Calculated properties

Ti4SnSiC2 (P-6m2), -0.5% uniaxial strain along [11-20] by DFT-r2SCAN -> near-Fermi-level density of states (DOS, window half-width ≈ 0.2 eV) 0.395 states/eV per atom, E(ε) − E(0) 0.287 meV/atom, σ_uniaxial (tensile > 0) -1.289 GPa
Co3Ni (P63/mmc), -2.4% uniaxial strain along [1-100], other dimensions held by DFT-r2SCAN -> near-Fermi-level density of states (DOS, window half-width ≈ 0.2 eV) 0.536 states/eV per atom, spin polarization near the Fermi level -54.19 %, largest on-site spin moment 1.828 μ_B
ordered AuCd0.5Zn0.5 (I4/mmm) by DFT-r2SCAN -> mean atomic volume 17 Å³ per atom
PrAlH6 (R-3m) by PBEsol+D3 -> magnetic moment 0.2 μ_B/atom
IrCuAl2 (Cmme), at 1.5 GPa by DFT-PBEsol -> near-Fermi-level density of states (DOS, window half-width ≈ 0.2 eV) 0.081 states/eV per atom
bismuth disulfide (BiS2) (C2/m), on the lattice of SbS2 by HSE06+D3 -> computed band-gap energy 1.4 eV; vs observed: BiS2 (monoclinic high-pressure phase, C2/m): band gap = 1.1 eV (powder, UV-Vis-NIR spectroscopy)
CsO2Cl (Cmcm), +1.5% biaxial strain in the (100) plane by GLLB-SC (remark: doubtful: the differences between the cells may be largely numerical noise or rounding) -> effective mass of electrons 1.15 m_0
Pb2SeTe (P4/mmm) by DFT-HSE06 -> computed band-gap energy 0.6 eV; vs observed: PbSe0.5Te0.5 (alloy, Fm-3m): band gap = 0.3 eV (300 K, optical gap)
MgLa3O (Pm-3m), +2% uniaxial strain along [001] by DFT-HSE06 -> computed band-gap energy 0.0 eV
MgRuCo2C (P4/mmm), +3% biaxial strain in the (001) plane by DFT-r2SCAN (remark: doubtful: the cell isn't fully relaxed) -> near-Fermi-level density of states (DOS, window half-width ≈ 0.2 eV) 0.692 states/eV per atom, spin polarization near the Fermi level -66.57 %, largest on-site spin moment 1.334 μ_B, mL (most magnetic element) 0.056 μ_B, E(ε) − E(0) 25.14 meV/atom, mean in-plane normal stress in the tension-positive convention 10.81 GPa
MgMn2GeO6 (R3) by MACE-MPA-0 (machine-learned potential) (remark: not the ground state) -> bulk elastic modulus 161 GPa
CaScSb2 (I4/mmm), +3.6% biaxial strain in the (001) plane by DFT-r2SCAN -> out-of-plane strain normal to (001) -1.841 %
K2PdHg2Cl8 (C2/m), -1.5% biaxial strain in the (100) plane by DFT (LDA) (remark: doubtful: it relaxed to a cell whose proportions differ from the given one's by over 8%) -> orientationally averaged effective hole mass (harmonic average) 1.603 m_0, E(ε) − E(0) 1.954 meV/atom, mean in-plane normal stress in the tension-positive convention -0.978 GPa
AgZnIn2 (R-3m), -2.4% biaxial strain in the (0001) plane by PET-OMAD-S (machine-learned potential) -> E(ε) − E(0) 5.757 meV/atom, mean in-plane normal stress in the tension-positive convention -2.004 GPa
Fe7Sn7F34 (C2/m) by DFT-HSE06 (remark: not the ground state) -> mean first-shell distance ⟨R⟩ for the Sn site 2.566 Å
gallium orthoniobate (GaNbO4) (C2/m), +1.5% biaxial strain in the (001) plane by DFT-r2SCAN -> E(ε) − E(0) 5.912 meV/atom, mean in-plane normal stress in the tension-positive convention 5.154 GPa
C2H4P4 (Cc) by HSEsol -> computed minimum direct energy gap 3.051 eV, orientationally averaged effective hole mass (harmonic average) 1.315 m_0
CoPt6Sn (P4/mmm), +2% biaxial strain in the (001) plane, other dimensions held by N12 -> magnetic moment 0.4 μ_B/atom
Ge2C (C2221) by DFT-r2SCAN -> density ρ 6.079 g/cm^3, mean distance to the closest neighbouring atom 2.037 Å, a-axis lattice constant 7.415 Å, b 7.711 Å, lattice parameter c 6.011 Å, mean distance d_avg of the 4 nearest atoms from the C site 2.049 Å
YPt3B2 (P6/mmm) by DFT (LDA) -> mean atomic volume 14 Å³ per atom
spinel trizirconium tetranitride by DFT (LDA) (remark: doubtful: it includes the strain energy of another functional's geometry) -> E_f -2.1 eV atom⁻¹
InNbO4 (P2/c), +2% biaxial strain in the (001) plane by DFT-HSE06 -> mean atomic volume 12 Å³ per atom; vs observed: unstrained InNbO4 (P2/c): volume = 11.96 Å³/atom (diffraction)
Zr3Pt2NiSi3 (P3m1) by DFT-HSE06 -> computed minimum direct energy gap 1.840 eV, orientationally averaged effective hole mass (harmonic average) 0.514 m_0
C18H12P4 (P-1), at 2 GPa by r2SCAN0 -> computed minimum direct energy gap 1.685 eV
Ga4BPAs4 (Imm2) by evGW0@r2SCAN -> computed band-gap energy 1.0 eV
C10H10Br4 (P21/c), at 4 GPa by DFT (LDA) -> computed minimum direct energy gap 2.587 eV
COTe (R3m) by DD-r2SCANH -> computed minimum direct energy gap 5.711 eV
Li2MnSiSe4 (I-42m) by DFT-HSE06 -> computed band-gap energy 3.0 eV
SrTaNiAs2 (I-4m2) by DFT-PBEsol -> near-Fermi-level density of states (DOS, window half-width ≈ 0.2 eV) 0.858 states/eV per atom
In3GaAs3Sb (Amm2) by DFT-PBEsol -> bulk elastic modulus 54 GPa
HfSn3S8 (P3m1) by PET-OMat-S+D3(BJ) (machine-learned potential) (remark: without LO-TO splitting) -> highest optical phonon frequency at Γ 360 cm⁻¹
BeAu2F4 (I-42m) by SCAN -> computed band-gap energy 0.0 eV